Computed values

NaLiHg (space group P-6m2); PBE; lattice constant a 4.981 Å; lattice constant c 3.344 Å
Nb2TaN3 (space group P21/m, #11), F at the N position (next to 3 Nb and 3 Ta), F doping level: 8.33%; PBEsol; lattice constant a 5.455 Å; lattice constant b 3.080 Å; lattice constant c 7.652 Å; mean distance from the doped site to its 6 nearest neighbours 2.376 Å; change in volume per atom 1.856 %
Ti3CN2 (space group P-3m1, #164), B at the N position, B doping level: 12.5%; r2SCAN; lattice constant a 3.030 Å; lattice constant c 7.418 Å; mean distance from the doped site to its 6 nearest neighbours 2.156 Å; change in volume per atom 1.415 %
CdO (space group Imm2, #44), -1% biaxial strain in the (110) plane; PBEsol; lattice constant a 3.552 Å; lattice constant b 3.635 Å; lattice constant c 5.023 Å
VTa2O6 (space group P42/mnm, #136), Rh at the vanadium position, on 1 of 4 sublattice sites; PBEsol (remark: not the ground state); lattice constant a 4.780 Å; lattice constant c 8.988 Å; mean distance from the doped site to its 6 nearest neighbours 2.136 Å; change in volume per atom 0.631 %
Hf2PbBaO6 (space group Pmm2, #25); PBE; lattice constant a 4.197 Å; lattice constant b 8.384 Å; lattice constant c 4.209 Å
AuCu (space group C2/m, #12); PBE; lattice constant a 4.932 Å; lattice constant b 8.247 Å; lattice constant c 4.914 Å; density 14.08 g/cm³; mean distance to the nearest neighbour 2.684 Å; β of the conventional cell 112.7 ° [experiment: AuCu (tetra-auricupride, P4/mmm): density 15.03 g/cm³]
CuGa2, film, in (110) orientation,, slab thickness of about 10 Å; PBEsol; lattice constant a 4.075 Å; lattice constant b 5.762 Å; mean distance to the nearest neighbour 2.487 Å; height between the outermost atoms 8.164 Å
2H-LiNbS2 (space group P63/mmc); PBEsol; lattice constant a 3.330 Å; lattice constant c 12.85 Å; density 4.412 g/cm³; mean distance to the nearest neighbour 2.491 Å; shortest distance between two atoms 2.477 Å [experiment: a = 3.331, c = 12.9 Å (diffraction)]
NaCl-type SnAs; PBEsol; lattice constant a 5.714 Å; density 6.895 g/cm³; mean distance to the nearest neighbour 2.857 Å; mean distance from As to its 6 nearest neighbours 2.857 Å [experiment: a = 5.68 Å (rock-salt)]
MoTiSr2O6 (space group I4/m, #87), Al at the Ti position, on 1 of 4 sublattice sites; PBEsol; lattice constant a 5.521 Å; lattice constant c 7.808 Å; mean distance from the doped site to its 6 nearest neighbours 1.915 Å; change in volume per atom -1.278 %
orthorhombic W2C; PBEsol; lattice constant a 4.717 Å; lattice constant b 6.036 Å; lattice constant c 5.185 Å [experiment: a = 4.719, b = 6.017, c = 5.181 Å (single crystal, single-crystal X-ray diffraction, on the paper's own axes)]
ZrHf6N7 (space group C2/m, #12), Cl at the N position (site 1 of 4), Cl doping level: 7.14%; r2SCAN; lattice constant a 10.79 Å; lattice constant b 3.223 Å; lattice constant c 9.722 Å; mean distance from the doped site to its 6 nearest neighbours 2.553 Å; change in volume per atom 3.826 %
In2Ga3AlP6 (space group Cm), Cd substituting for In (site 2 of 2), 16.7% Cd; PBE; lattice constant a 13.30 Å; lattice constant b 3.977 Å; lattice constant c 11.35 Å; mean distance from the doped site to its 4 nearest neighbours 2.532 Å; change in volume per atom -0.268 %
VAlSe4 (space group C2, #5); PBEsol; lattice constant a 7.723 Å; lattice constant b 10.13 Å; lattice constant c 5.461 Å; density 4.328 g/cm³; mean distance to the nearest neighbour 2.299 Å; mean distance from Al to its 4 nearest neighbours 2.407 Å
YSc2N3 (space group P-3m1); LDA; lattice constant a 3.230 Å; lattice constant c 7.914 Å
Hf2CH (space group R-3m, #166); PBEsol; lattice constant a 3.280 Å; lattice constant c 15.46 Å; density 12.79 g/cm³; mean distance to the nearest neighbour 2.270 Å; shortest distance between two atoms 2.248 Å
InY2N3 (space group I4/mmm, #139), Cd at the In position, on 1 of 5 sublattice sites; PBEsol; lattice constant a 3.404 Å; lattice constant c 14.33 Å; mean distance from the doped site to its 6 nearest neighbours 2.492 Å; change in volume per atom 0.303 %
TiHfO4 (space group F-43m), Ag substituting for Hf, 1 in 4; PBEsol; lattice constant a 8.663 Å; mean distance from the doped site to its 4 nearest neighbours 1.980 Å; change in volume per atom 0.715 %
AuPd (space group R-3m, #166), Pt at the Au position, biaxial ε_∥ = +1% in (0001) ({111} in cubic indices), 12.5% Pt; PBEsol; lattice constant a 2.846 Å; lattice constant c 13.52 Å; mean distance from the doped site to its 12 nearest neighbours 2.808 Å; change in volume per atom -0.429 %
Ti6C5N (space group P-3m1, #164); r2SCAN; lattice constant a 3.055 Å; lattice constant c 14.94 Å
Chevrel-phase Mo6LaS8, Se at the S position (4-fold site), on 1 of 16 sublattice sites; r2SCAN; lattice constant a 9.243 Å; lattice constant c 11.56 Å; mean distance from the doped site to its 4 nearest neighbours 2.622 Å; change in volume per atom 0.881 %
ordered Ba0.5Ca0.5TiO3 (space group P4/mmm, #123); PBE; lattice constant a 5.609 Å; lattice constant c 3.950 Å; density 4.932 g/cm³; mean distance to the nearest neighbour 2.140 Å; mean distance from Ca to its 12 nearest neighbours 2.777 Å
CeRuPO (space group P4/nmm); PBE; lattice constant a 4.016 Å; lattice constant c 8.024 Å; density 7.396 g/cm³; mean distance to the nearest neighbour 2.336 Å; shortest distance between two atoms 2.327 Å [experiment: a = 4.027 Å (tetragonal ZrCuSiAs type, powder XRD)]